crystal & symmetry & system & theory & remark & result & experimental value \\
\hline
K2SiH6 & P-3m1 & neutral H vacancy, 54-atom cell & HSEsol & - & calculated max. energy gap near E$_{F}$ 1.892 eV; calculated HOMO-LUMO energy gap ΔE$_{HL}$ 0.467 eV; total magnetization of the cell 1 μB; maximum site-projected spin moment 0.049 μB & - \\
monoclinic ordered In$_{0.5}$Al$_{0.5}$P & No. 6 & carbon substitutional on phosphorus (site 1 of 6), 1 out of 12 & DFT-PBEsol & - & calculated max. energy gap near E$_{F}$ 1.280 eV; calculated HOMO-LUMO energy gap ΔE$_{HL}$ 0.000 eV & In0.5Al0.5P (alloy, F-43m): smallest direct gap 2.69 eV (film, 5 K) \\
monoclinic CdCu$_{2}$GeS$_{3}$Te & No. 8 & chlorine substitutional on sulfur (site 1 of 2), 1 out of 12 & DFT-PBEsol & - & calculated max. energy gap near E$_{F}$ 0.363 eV; calculated HOMO-LUMO energy gap ΔE$_{HL}$ 0.000 eV & - \\
monoclinic TiCaGeO$_{5}$ & No. 15 & - & AM05 & - & calculated max. energy gap near E$_{F}$ 2.800 eV; calculated HOMO-LUMO energy gap ΔE$_{HL}$ 2.800 eV & - \\
NaC2O2 & P21/c & N substituting for O (4-fold site), 6.25% N & DFT-r2SCAN & doubtful & calculated max. energy gap near E$_{F}$ 1.509 eV & - \\
monoclinic ordered HfGe$_{1.5}$Si$_{0.5}$N$_{4}$ & No. 8 & - & r2SCAN-L & - & calculated max. energy gap near E$_{F}$ 1.358 eV; calculated HOMO-LUMO energy gap ΔE$_{HL}$ 1.358 eV & - \\
monoclinic Ni$_{2}$LaO$_{4}$ & No. 15 & strontium substitutional on lanthanum, 1 out of 4 & r2SCAN50 & - & calculated max. energy gap near E$_{F}$ 4.096 eV; calculated HOMO-LUMO energy gap ΔE$_{HL}$ 4.096 eV; total magnetization of the cell 5 μB; maximum site-projected spin moment 1.279 μB & - \\
wurtzite-stannite Cu2ZnGeS4 & Pmn21 & Se substituting for S (site 2 of 3), 1 in 16 & DFT-HSE06 & - & calculated max. energy gap near E$_{F}$ 1.735 eV; calculated HOMO-LUMO energy gap ΔE$_{HL}$ 1.735 eV & undoped Cu2ZnGeS4 (orthorhombic, Pmn21): band gap 2.1 eV \\
triclinic ordered KSbSe$_{0.5}$Te$_{1.5}$ & No. 1 & bismuth substitutional on tellurium (site 2 of 3), 1 out of 12 & DD-r2SCANH & - & calculated max. energy gap near E$_{F}$ 1.282 eV; calculated HOMO-LUMO energy gap ΔE$_{HL}$ 1.282 eV; total magnetization of the cell 1 μB; maximum site-projected spin moment 0.397 μB & - \\
tetragonal Cs$_{2}$N$_{3}$Br & No. 127 & neutral missing cesium atom, simulation box of 24 atoms & revTPSS & - & calculated max. energy gap near E$_{F}$ 4.436 eV; calculated HOMO-LUMO energy gap ΔE$_{HL}$ 0.107 eV & - \\
Ag2InAsTe4 & I-4 & Bi substituting for As, 1 in 4 & DFT-r2SCAN & - & calculated max. energy gap near E$_{F}$ 0.779 eV; calculated HOMO-LUMO energy gap ΔE$_{HL}$ 0.779 eV & - \\
rhombohedral IrCa$_{4}$O$_{6}$ & No. 167 & gallium substitutional on iridium, 1 out of 4 & DFT-HSE06 & - & calculated max. energy gap near E$_{F}$ 1.889 eV; calculated HOMO-LUMO energy gap ΔE$_{HL}$ 0.276 eV; total magnetization of the cell 4 μB; maximum site-projected spin moment 0.939 μB & - \\
monoclinic PtHf$_{3}$S$_{4}$Se$_{4}$ & No. 8 & neutral missing sulfur atom (site 1 of 4), simulation box of 24 atoms & GW (G0W0@r2SCAN) & - & calculated max. energy gap near E$_{F}$ 1.187 eV; calculated HOMO-LUMO energy gap ΔE$_{HL}$ 1.187 eV & - \\
trigonal ordered Cd$_{0.5}$Zn$_{0.5}$Se$_{0.875}$Te$_{0.125}$ & No. 156 & - & DFT-r2SCAN & - & calculated max. energy gap near E$_{F}$ 0.305 eV; calculated HOMO-LUMO energy gap ΔE$_{HL}$ 0.305 eV & - \\
monoclinic zinc molybdenum oxide & No. 13 & gold substitutional on molybdenum, 1 out of 4 & DD-RSH-CAM & - & calculated max. energy gap near E$_{F}$ 1.431 eV; calculated HOMO-LUMO energy gap ΔE$_{HL}$ 1.127 eV; total magnetization of the cell 1 μB; maximum site-projected spin moment 0.503 μB & undoped ZnMoO4 (P2/c): band gap 3.17 eV (powder, diffuse reflectance) \\
Zr$_{2}$HfS$_{3}$Se$_{3}$ & - & freestanding sheet & DFT (LDA) & - & calculated max. energy gap near E$_{F}$ 0.625 eV; calculated HOMO-LUMO energy gap ΔE$_{HL}$ 0.625 eV & - \\
orthorhombic TiSc$_{2}$SrO$_{6}$ & No. 31 & neutral hydrogen in an interstitial position, simulation box of 40 atoms & DD-r2SCANH & doubtful & calculated max. energy gap near E$_{F}$ 2.972 eV & - \\
rhombohedral TlRbI$_{2}$ & No. 160 & cadmium substitutional on thallium, 1 out of 7 & DFT-HSE06 & - & calculated max. energy gap near E$_{F}$ 1.653 eV; calculated HOMO-LUMO energy gap ΔE$_{HL}$ 1.026 eV; total magnetization of the cell 1 μB; maximum site-projected spin moment 0.545 μB & - \\
alpha-SrSiO3 & C2/c & - & B3LYP & - & calculated max. energy gap near E$_{F}$ 6.770 eV; calculated HOMO-LUMO energy gap ΔE$_{HL}$ 6.770 eV & - \\
RbBS3 & P21/c & Ba substituting for Rb, 1 in 8 & r2SCAN+rVV10 & - & calculated max. energy gap near E$_{F}$ 1.058 eV; calculated HOMO-LUMO energy gap ΔE$_{HL}$ 1.058 eV & - \\
monoclinic sodium hexafluoronickelate(III) & No. 14 & - & DFT (LDA) & doubtful & calculated max. energy gap near E$_{F}$ 0.405 eV & - \\
rhombohedral magnesium carbodiimide & No. 166 & selenium substitutional on magnesium, with 12.5% selenium & TPSSh & - & calculated max. energy gap near E$_{F}$ 2.654 eV; calculated HOMO-LUMO energy gap ΔE$_{HL}$ 2.654 eV & - \\
chalcopyrite silver gallium diselenide & - & rhodium substitutional on silver, 1 out of 8 & DFT-HSE06 & - & calculated max. energy gap near E$_{F}$ 0.824 eV; calculated HOMO-LUMO energy gap ΔE$_{HL}$ 0.824 eV; total magnetization of the cell 0.001 μB; maximum site-projected spin moment 0.001 μB & undoped AgGaSe2 (I-42d): band gap 1.83 eV \\
HfGe3Si2N8 & C2/m & C substituting for N (next to 1 Ge, 1 Hf and 2 Si), 1 in 16 & DFT-HSE06 & - & calculated max. energy gap near E$_{F}$ 1.273 eV; calculated HOMO-LUMO energy gap ΔE$_{HL}$ 1.273 eV; total magnetization of the cell 1 μB; maximum site-projected spin moment 0.380 μB & - \\
kesterite-type copper zinc tin sulfide & - & - & MS-PBEl & - & calculated max. energy gap near E$_{F}$ 0.373 eV; calculated HOMO-LUMO energy gap ΔE$_{HL}$ 0.373 eV & - \\
lithium niobate-type zinc metagermanate & - & copper substitutional on zinc, 1 out of 8 & DFT-r2SCAN & - & calculated max. energy gap near E$_{F}$ 1.058 eV; calculated HOMO-LUMO energy gap ΔE$_{HL}$ 0.000 eV & - \\
orthorhombic AgLaSrS$_{2}$Te & No. 63 & - & GW (G0W0@PBEsol) & - & calculated max. energy gap near E$_{F}$ 1.977 eV; calculated HOMO-LUMO energy gap ΔE$_{HL}$ 1.977 eV & - \\
triclinic AlIn$_{5}$P$_{2}$As$_{4}$ & No. 1 & gallium substitutional on indium (site 1 of 5), 1 out of 15 & DFT-HSE06 & - & calculated max. energy gap near E$_{F}$ 1.075 eV; calculated HOMO-LUMO energy gap ΔE$_{HL}$ 1.075 eV & - \\
monoclinic Cr$_{2}$CaSe$_{4}$ & No. 10 & vanadium substitutional on chromium (site 2 of 2), 1 out of 8 & GW (G0W0@r2SCAN) & doubtful & calculated max. energy gap near E$_{F}$ 1.271 eV; calculated HOMO-LUMO energy gap ΔE$_{HL}$ 1.271 eV & - \\
triclinic ordered Sn$_{0.25}$Ge$_{0.75}$Se$_{0.125}$Te$_{0.875}$ & No. 1 & - & DFT-HSE06 & - & calculated max. energy gap near E$_{F}$ 0.668 eV; calculated HOMO-LUMO energy gap ΔE$_{HL}$ 0.668 eV & - \\
triclinic ordered Mg$_{0.125}$Zn$_{0.875}$Se$_{0.25}$Te$_{0.75}$ & No. 1 & neutral selenium antisite on the tellurium site (site 5 of 6), simulation box of 32 atoms & HISS & - & calculated max. energy gap near E$_{F}$ 2.390 eV; calculated HOMO-LUMO energy gap ΔE$_{HL}$ 2.390 eV & - \\
tetragonal ordered In$_{0.25}$Ga$_{0.25}$Al$_{0.5}$N & No. 121 & - & DFT-r2SCAN & - & calculated max. energy gap near E$_{F}$ 2.377 eV; calculated HOMO-LUMO energy gap ΔE$_{HL}$ 2.377 eV & - \\